ZrGaAl2 (No. 139)
functional: vdW-DF3-opt1
remark: without LO-TO splitting
top optical phonon: 297 cm-1

ZrNb3Ti4Ge4 (No. 38)
functional: HISS
remark: doubtful: this method may have relaxed the cell to another structure than the given one
energy of mixing from NbTiGe and ZrTiGe in the I4/mmm structure: 1.906 meV/atom

Al5PAs2Sb2 (No. 44)
functional: PBEsol
bulk modulus: 66 GPa

K2GaBiO4 (No. 10)
functional: vdW-DF3-opt2
mean electron mass: 0.60 m_e

ScNaS2 (No. 166)
functional: r2SCAN
energy of formation: -2.03 eV/atom

W2Ru5Cu (No. 38)
functional: PET-OMAD-S (machine-learned potential)
energy of formation: 0.00 eV/atom

PbSi7C8 (No. 160)
functional: r2SCAN+SOC
remark: doubtful: it includes the strain energy of another functional's geometry
energy of formation: -0.01 eV/atom

SrLaNO (No. 160)
functional: PBEsol
mean electron mass: 0.61 m_e

Ag3AuSe2 (No. 155), uniaxially strained by -2% along [11-20]
functional: r2SCAN
remark: without LO-TO splitting
top optical phonon: 202 cm-1

MgGa2Se2Te2 (No. 5)
functional: PBEsol+D3(BJ)
energy of formation: -0.55 eV/atom

ordered Ti2Mg0.5Cd0.5 (No. 65)
functional: HSE06
highest zone-centre vibration of the computed cell: 328.0 cm⁻¹
energy of mixing from Ti2Mg and Ti2Cd in the I4/mmm structure: -26.98 meV/atom

Sr2Zn2Al (Immm)
functional: PBEsol
remark: without LO-TO splitting
top optical phonon: 269 cm-1

half-Heusler TaFeSb, +1.6% equibiaxial strain in (111)
functional: PBEsol
lowest optical phonon at the zone centre (negative if imaginary): 176.1 cm⁻¹
mean lattice thermal conductivity at 300 K: 25.40 W/(m K)
lattice thermal conductivity across the c axis at 300 K: 25.39 W/(m K)
lattice thermal conductivity along the c axis at 300 K: 25.40 W/(m K)
mean lattice thermal conductivity at 300 K with a single isotope of each element: 25.60 W/(m K)
lab value: unstrained TaFeSb (F-43m): thermal conductivity = 8.8 W/(m K) (polycrystal, 295 K, laser flash)

Y3AsTe2 (No. 164), +1.5% equibiaxial strain in (0001)
functional: TM
volume: 27.4 Å³/atom

BaSrAlTaO6 (No. 216)
functional: LDA
calculated band gap: 3.69 eV

Lu2Pt2Al (No. 71)
functional: PBEsol
bulk modulus: 132 GPa